First-principles data

V4WCN4 in P3m1 was studied in PET-OMat-S (machine-learned potential), where its G$_{VRH}$ equals 219.4 GPa, its Young's modulus (Voigt–Reuss–Hill average) equals 540.3 GPa, its C$_{11}$ equals 627.6 GPa, its C$_{12}$ equals 169.2 GPa, its C$_{13}$ equals 163.0 GPa and its C$_{33}$ equals 783.6 GPa.
Pb$_{2}$GeSiO$_{8}$ in Pmmm was studied in SevenNet-l3i5 (machine-learned potential), where its G$_{VRH}$ equals 73.66 GPa, its Young's modulus (Voigt–Reuss–Hill average) equals 190.0 GPa, its Voigt-Reuss-Hill Poisson ratio ν$_{VRH}$ equals 0.290, its polycrystalline longitudinal elastic wave velocity v$_{l}$ equals 5.704 km s⁻¹, its S-wave velocity of the polycrystalline material equals 3.103 km s⁻¹ and its elastic-constant Debye temperature T$_{D}$ equals 454.8 K.
Within SevenNet-0 (machine-learned potential), Pt$_{3}$Cu$_{5}$ in P2/m is found to have a G$_{VRH}$ of 58.34 GPa, a Young's modulus (Voigt–Reuss–Hill average) of 158.2 GPa, a Voigt-Reuss-Hill Poisson ratio ν$_{VRH}$ of 0.356, a polycrystalline longitudinal elastic wave velocity v$_{l}$ of 4.333 km s⁻¹, a S-wave velocity of the polycrystalline material of 2.050 km s⁻¹ and an elastic-constant Debye temperature T$_{D}$ of 288.4 K.
Within PET-OMat-S (machine-learned potential), Cu$_{4}$GaTaO$_{8}$ in I$\bar{4}$m2 is found to have a G$_{VRH}$ of 33.73 GPa, a Young's modulus (Voigt–Reuss–Hill average) of 87.42 GPa, a C$_{11}$ of 253.1 GPa, a C$_{12}$ of 103.0 GPa, a C$_{13}$ of 48.99 GPa and a C$_{33}$ of 38.46 GPa.
Within PET-OMAD-S (machine-learned potential), LaY$_{3}$Pt$_{4}$Bi$_{4}$ in Cm is found to have a G$_{VRH}$ of 42.64 GPa and a Young's modulus (Voigt–Reuss–Hill average) of 110.5 GPa.
Lu6ZnPbC2 in P4/mmm was studied in PET-MAD-S 1.6 (machine-learned potential), where its G$_{VRH}$ equals 66.18 GPa, its Young's modulus (Voigt–Reuss–Hill average) equals 160.4 GPa, its C$_{11}$ equals 190.7 GPa, its C$_{12}$ equals 43.11 GPa, its C$_{13}$ equals 42.53 GPa and its C$_{33}$ equals 197.4 GPa.
Within DFT-LDA, PbSrHf2O6 in Fm-3m is found to have a G$_{VRH}$ of 103.2 GPa, a Young's modulus (Voigt–Reuss–Hill average) of 262.3 GPa, a C$_{11}$ of 394.3 GPa, a C$_{12}$ of 89.80 GPa and a C$_{44}$ of 79.15 GPa.
Within MACE-MPA-0 (machine-learned potential), Pb$_{3}$HfTi$_{2}$O$_{9}$ in P$\bar{3}$m1 is found to have a G$_{VRH}$ of 76.64 GPa, a Young's modulus (Voigt–Reuss–Hill average) of 191.7 GPa, a C$_{11}$ of 246.1 GPa, a C$_{12}$ of 87.12 GPa, a C$_{13}$ of 69.36 GPa and a C$_{33}$ of 214.8 GPa.
Ca$_{3}$AlN$_{3}$ in P4/mmm was studied in MACE-MPA-0 (machine-learned potential), where its G$_{VRH}$ equals 40.69 GPa, its Young's modulus (Voigt–Reuss–Hill average) equals 103.1 GPa, its C$_{11}$ equals 154.9 GPa, its C$_{12}$ equals 36.67 GPa, its C$_{13}$ equals 44.62 GPa and its C$_{33}$ equals 108.2 GPa.
Within DFT (PBEsol), rock-salt SrSe in Fm-3m is found to have a G$_{VRH}$ of 29.16 GPa, a Young's modulus (Voigt–Reuss–Hill average) of 72.01 GPa, a C$_{11}$ of 106.5 GPa, a C$_{12}$ of 14.66 GPa and a C$_{44}$ of 21.32 GPa.
Within PET-OMat-S (machine-learned potential), TaN in P63mc is found to have a G$_{VRH}$ of 10.28 GPa, a Young's modulus (Voigt–Reuss–Hill average) of 30.39 GPa, an E − E(P$\bar{6}$2m) of 434.9 meV/atom, a Voigt-Reuss-Hill Poisson ratio ν$_{VRH}$ of 0.479, a polycrystalline longitudinal elastic wave velocity v$_{l}$ of 4.518 km s⁻¹ and a S-wave velocity of the polycrystalline material of 0.915 km s⁻¹. Measurements on TaN (ε, P-62m) find a Young's modulus of 575.65 GPa (293 K).
Within PET-OMAD-S (machine-learned potential), PdAs2 in Pa-3 is found to have a G$_{VRH}$ of 55.04 GPa, a Young's modulus (Voigt–Reuss–Hill average) of 143.1 GPa, a C$_{11}$ of 214.9 GPa, a C$_{12}$ of 71.16 GPa, a C$_{44}$ of 45.99 GPa and a Voigt-Reuss-Hill Poisson ratio ν$_{VRH}$ of 0.300.
Within PET-OMat-S (machine-learned potential), zinc-blende CdSe in F$\bar{4}$3m is found to have a G$_{VRH}$ of 15.58 GPa, a Young's modulus (Voigt–Reuss–Hill average) of 41.87 GPa, a C$_{11}$ of 56.82 GPa, a C$_{12}$ of 38.42 GPa, a C$_{44}$ of 22.18 GPa and a Voigt-Reuss-Hill Poisson ratio ν$_{VRH}$ of 0.343. As measured, CdSe (F-43m) has a Young's modulus of 53 GPa (film, on GaSb (211)B substrate, nanoindentation). As measured, CdSe (P63mc) has a shear modulus of 15.3 GPa and a Poisson's ratio of 0.37.
Within SevenNet-l3i5 (machine-learned potential), In2PSb in P3m1 is found to have a G$_{VRH}$ of 18.52 GPa, a Young's modulus (Voigt–Reuss–Hill average) of 48.59 GPa, a C$_{11}$ of 67.17 GPa, a C$_{12}$ of 31.01 GPa, a C$_{13}$ of 27.75 GPa and a C$_{33}$ of 80.75 GPa.
Pd was studied in PET-OMat-S (machine-learned potential), where its G$_{VRH}$ equals 36.21 GPa, its Young's modulus (Voigt–Reuss–Hill average) equals 101.0 GPa, its C$_{11}$ equals 178.4 GPa, its C$_{12}$ equals 149.6 GPa, its C$_{44}$ equals 65.79 GPa and its Voigt-Reuss-Hill Poisson ratio ν$_{VRH}$ equals 0.394. In the lab, it shows a shear modulus of 44 GPa (fcc), a Young's modulus of 112 GPa (fcc, 298 K), a C11 of 227.1 GPa (single crystal, 300 K), a C12 of 176 GPa (single crystal, 300 K), a C44 of 71.2 GPa (fcc, 0 K) and a Poisson's ratio of 0.39 (fcc).
Within SevenNet-l3i5 (machine-learned potential), Fe$_{2}$Ni$_{5}$ in C2/m is found to have a G$_{VRH}$ of 67.81 GPa, a Young's modulus (Voigt–Reuss–Hill average) of 177.6 GPa, a Voigt-Reuss-Hill Poisson ratio ν$_{VRH}$ of 0.309, a polycrystalline longitudinal elastic wave velocity v$_{l}$ of 5.298 km s⁻¹, a S-wave velocity of the polycrystalline material of 2.784 km s⁻¹ and an elastic-constant Debye temperature T$_{D}$ of 416.9 K.